## CoNi2Al3 in P4/mmm, +1% (001) biaxial strain
PBEsol results
average DOS within approximately ±0.4 eV of the Fermi level: 0.486 states/eV per atom
spin polarization near the Fermi level: 6.13 %
largest local magnetic moment (spin contribution): 0.390 μB
E(ε) − E(0): 1.479 meV atom⁻¹
avg. in-plane stress (+ = tension): 2.282 GPa

## bcc metallic lithium
PBE+D3 results
average DOS within approximately ±0.4 eV of the Fermi level: 0.462 states/eV per atom
relative energy E_rel (reference: R-3m structure): 5.23 meV atom⁻¹

## NiAg9Al2 in P-3m1, under 2.5 GPa pressure
LDA results
average DOS within approximately ±0.4 eV of the Fermi level: 0.397 states/eV per atom

## LiInC12 in P6/mmm
PBE results
remark: doubtful: it relaxed to a cell whose proportions differ from the given one's by over 8%
average DOS within approximately ±0.4 eV of the Fermi level: 0.238 states/eV per atom

## Zr3Nb2Al3 in P63/mcm
PBE results
average DOS within approximately ±0.4 eV of the Fermi level: 0.771 states/eV per atom

## Nb2WVO8 in C2/m, -0.8% biaxial strain in the (100) plane
PBE results
remark: not the ground state
average DOS within approximately ±0.4 eV of the Fermi level: 0.536 states/eV per atom
spin polarization near the Fermi level: 10.36 %
largest local magnetic moment (spin contribution): 1.417 μB
E(ε) − E(0): 0.949 meV atom⁻¹
avg. in-plane stress (+ = tension): -1.719 GPa

## NbZr2Ta5Si4 in Cmm2
revTPSS results
average DOS within approximately ±0.4 eV of the Fermi level: 0.595 states/eV per atom

## Sb5GaN4As2 in P31m, on the lattice of In5GaN4As2
BLYP results
average DOS within approximately ±0.4 eV of the Fermi level: 0.443 states/eV per atom

## NaVO2 in C2/m
PBEsol results
average DOS within approximately ±0.4 eV of the Fermi level: 0.548 states/eV per atom
largest local magnetic moment (spin contribution): 1.481 μB
measured: ordered moment 0.98 μB (powder, for V)

## TaBi2SbO10 in P4mm
PBEsol results
average DOS within approximately ±0.4 eV of the Fermi level: 0.237 states/eV per atom

## WMo3SeTe7 in Pm, +0.8% (001) biaxial strain
rev-vdW-DF2 results
average DOS within approximately ±0.4 eV of the Fermi level: 0.357 states/eV per atom
avg. in-plane stress (+ = tension): 1.090 GPa

## spinel nickel chromite in Fd-3m
PBEsol results
average DOS within approximately ±0.4 eV of the Fermi level: 0.516 states/eV per atom
spin polarization near the Fermi level: 97.55 %
largest local magnetic moment (spin contribution): 2.245 μB
measured: NiCr2O4 (Fddd): ordered moment 1.83 μB (for Ni, 2 K, neutron powder diffraction)